DFT results

Within DFT (r2SCAN), Rb2PdTeO5 in Imma is found to have a compression modulus of 93 GPa. Sc<sub>2</sub>Se<sub>4</sub>Zn in Fd-3m was studied in G₀W₀@r²SCAN, where its minimum direct gap from r²SCAN-based G₀W₀ equals 1.54 eV and its E<sub>g</sub>,dir − E<sub>g</sub> (G0W0 on r2SCAN) equals 0.00 eV. In experiments on it, the band gap is 1.33 eV (powder, band-to-band photoluminescence peak).